S2Se4SnTi2 in C2 | r2SCAN+D3(BJ) | density: 4.832 g/cm³ | mean distance to the nearest neighbour: 2.506 Å | lattice constant a: 6.210 Å | lattice constant b: 10.96 Å | lattice constant c: 6.006 Å | β of the conventional cell: 90.44 °
AsBaClMg in P4/nmm | HSE | elastic constant C13: 23.28 GPa | elastic constant C33: 52.23 GPa | elastic constant C44: 16.47 GPa | Poisson's ratio (Hill average): 0.267 | longitudinal speed of sound in a polycrystal: 3.935 km/s | transverse speed of sound in a polycrystal: 2.218 km/s
DyKTe2 in R-3m | SevenNet-l3i5 (machine-learned potential) | bulk modulus: 27 GPa
AuNTiZr2 in P4/mmm, with the lattice vectors of Zr2VAuN | AM05 | density of states within about 0.2 eV of the Fermi level: 0.906 states/eV per atom | spin polarisation near the Fermi level: -6.57 % | largest spin moment on one atom: 0.209 μB
Ge3Hf3N8 in R-3m, +1.5% (11-20) biaxial strain | OFR2 | energy relative to the unstrained cell: 6.044 meV/atom | mean in-plane stress, positive in tension: 5.789 GPa
AuRhVW in Pmmm | r²SCAN | bulk modulus: 259 GPa
Al9Co2Sr in P6/mmm | GGA-PBEsol | density of states within about 0.4 eV of the Fermi level: 0.204 states/eV per atom
beta-yttrium disilicate, +1.5% (100) biaxial strain | vdW-DF3-opt2 | volume: 13.3 Å³/atom; vs lab value: unstrained Y2Si2O7 (C2/m): volume 12.92 Å³/atom (280 K, diffraction)
N3Nb4Ti2 in Cm | HSE | density of states within about 0.2 eV of the Fermi level: 0.268 states/eV per atom
AlCuMg2Se4 in I-42m, -3% (100) biaxial strain | SOGGA | calculated band gap: 1.43 eV
HfNb2TaN4 in P3m1 | r²SCAN | phonon-limited resistivity at 300 K: 37.8 μΩ cm
PSbSiZn in Cc | HSE | calculated smallest direct gap: 1.462 eV